Calculated properties

We ran DFT (r2SCAN) on Mn2FeBe3 (C2/m) and found that its atomic volume is 9.8 Å³/atom. We ran DFT (r2SCAN) on AlRuO4 (C2/m) and found that its atomic volume is 9.7 Å³/atom. We ran r²SCAN+rVV10 on pyrite-type MnSe2 (Pa-3) and found that its atomic volume is 21.5 Å³/atom. When it is measured, the volume is 22.02 Å³/atom (diffraction). We ran r²SCAN+U on K12Fe24O41 (P2/m) and found that its atomic volume is 12.6 Å³/atom. When Sc2MnIr5B2 (P4/mbm) is calculated with DFT (r2SCAN), the atomic volume is 13.4 Å³/atom. When RbSbF6 (P63mc) is calculated with DFT (PBE), the atomic volume is 33.4 Å³/atom. When K2BaCr2O8 (R-3m) is calculated with DFT (r2SCAN), the atomic volume is 15.5 Å³/atom. We ran DFT (r2SCAN) on Y2AgGa3 (P3m1) and found that its atomic volume is 20.9 Å³/atom. We ran r²SCAN+U on Fe3O2F5 (P-1) and found that its atomic volume is 11.3 Å³/atom. When ordered SmMg3.25Cd0.75Ni (P2/m) is calculated with DFT (r2SCAN), the atomic volume is 21.4 Å³/atom. We ran DFT (r2SCAN) on Lu2Ag (I4/mmm) and found that its atomic volume is 24.7 Å³/atom. We ran DFT (r2SCAN) on KMnZnAs2 (I-4m2) and found that its atomic volume is 23.3 Å³/atom. When NiCrF5 (Immm) is calculated with r²SCAN+U, the atomic volume is 12.5 Å³/atom. When Cs2NaCl (I41/amd) is calculated with r²SCAN+rVV10, the atomic volume is 58.5 Å³/atom. When K2CuAuCl6 (P21/c) is calculated with HSEsol, the atomic volume is 26.3 Å³/atom. When LiBaN (Pnma) is calculated with DFT (r2SCAN), the atomic volume is 18.6 Å³/atom. We ran r²SCAN+rVV10 on K2NiBr6 (P-3m1) and found that its atomic volume is 29.0 Å³/atom. When TiPtSi (P-62m) is calculated with DFT (r2SCAN), the atomic volume is 14.8 Å³/atom. When Tl2Cd2Hf3S9 (C2/m) is calculated with r²SCAN+rVV10, the atomic volume is 22.5 Å³/atom. We ran DFT (PBE) on YB3C3 (Pmma) and found that its atomic volume is 10.7 Å³/atom. When LiEu2IrO6 (P21/c) is calculated with DFT (PBE), the atomic volume is 12.1 Å³/atom. Experimentally, LiEu2IrO6 (P21/c) has a volume of 11.73 Å³/atom (diffraction). We ran DFT (PBE) on BeCr2O4 (Fd-3m) and found that its atomic volume is 8.9 Å³/atom. When NaAuO2 (Cmcm) is calculated with DFT (r2SCAN), the atomic volume is 14.7 Å³/atom. We ran DFT (r2SCAN) on Ba2Zr3O8 (C2/m) and found that its atomic volume is 16.6 Å³/atom. We ran r²SCAN+rVV10 on NaAs2F7 (Pmmn) and found that its atomic volume is 13.7 Å³/atom. When Sr7CaYFe (R-3m) is calculated with DFT (r2SCAN), the atomic volume is 48.7 Å³/atom. We ran HSEsol on Ag4MgSnTe4 (Cm) and found that its atomic volume is 26.3 Å³/atom. When Fr3InCl6 (R-3c) is calculated with r²SCAN+rVV10, the atomic volume is 38.9 Å³/atom. We ran DFT (r2SCAN) on BaZn(CO3)2 (P63/m) and found that its atomic volume is 12.5 Å³/atom. When Li5Au2Ge2 (P-3m1) is calculated with DFT (r2SCAN), the atomic volume is 15.2 Å³/atom. We ran r²SCAN+rVV10 on MoF4 (Fddd) (no spin) and found that its atomic volume is 11.4 Å³/atom. We ran DFT (PBEsol) on LuPtSn (F-43m) and found that its atomic volume is 22.7 Å³/atom.